Computed values

Calculations on BaZnSi (space group P6₃/mmc) with PBEsol yield an average volume per atom of 25.8 Å3/atom. In the lab, it shows a volume of 26.90 Å³/atom (diffraction).
With MACE-MPA-0 (machine-learned potential), we obtain for La₄FeCuCo₂Ge₈ (space group Cm) an average volume per atom of 19.9 Å3/atom.
With HSE06, we obtain for ZrRu₂Si₂ (space group I4/mmm) an average volume per atom of 15.3 Å3/atom.
With optPBE-vdW, we obtain for Ta4RhGa (space group I422) an average volume per atom of 17.3 Å3/atom.
Calculations on RbKLu₂P₂O (space group I4mm) with HSE06 yield an average volume per atom of 25.0 Å3/atom.
Calculations on Ru₃RhPt₂ (space group P3m1) with r²SCAN+D3(BJ) yield an average volume per atom of 14.0 Å3/atom.
With PET-OMat-S (machine-learned potential), we obtain for TaPtAl (space group F-43m) an average volume per atom of 18.6 Å3/atom.
With HSE06, we obtain for Ta₂IrNi₈ (space group C2/m) an average volume per atom of 12.0 Å3/atom.
With PET-MAD-S 1.6+D3(BJ) (machine-learned potential), we obtain for gallium monoselenide (space group Amm2) an average volume per atom of 24.4 Å3/atom. As measured, GaSe (P63/mmc) has a volume of 24.13 Å³/atom (diffraction).
With r2SCAN, we obtain for Ta₄V₄FeCo₃ (space group P422) an average volume per atom of 14.0 Å3/atom.
Calculations on Ni₅Ru₃Si₁₂ (space group C222) with r2SCAN yield an average volume per atom of 13.1 Å3/atom.
With r2SCAN, we obtain for Sr₂AgGe₂ (space group C2/m) an average volume per atom of 26.8 Å3/atom.
Calculations on Ba₂AgAuAs₂ (space group P-6m2) with PBEsol yield an average volume per atom of 26.6 Å3/atom.
Calculations on Ba2MgF6 (space group I4/mmm) with SevenNet-0 (machine-learned potential) yield an average volume per atom of 15.5 Å3/atom.
Calculations on CsHg₂TlTe₃Se (space group P1) with r2SCAN yield an average volume per atom of 40.7 Å3/atom.
With r2SCAN, we obtain for TlGeSbBr6 (space group P312) an average volume per atom of 36.4 Å3/atom.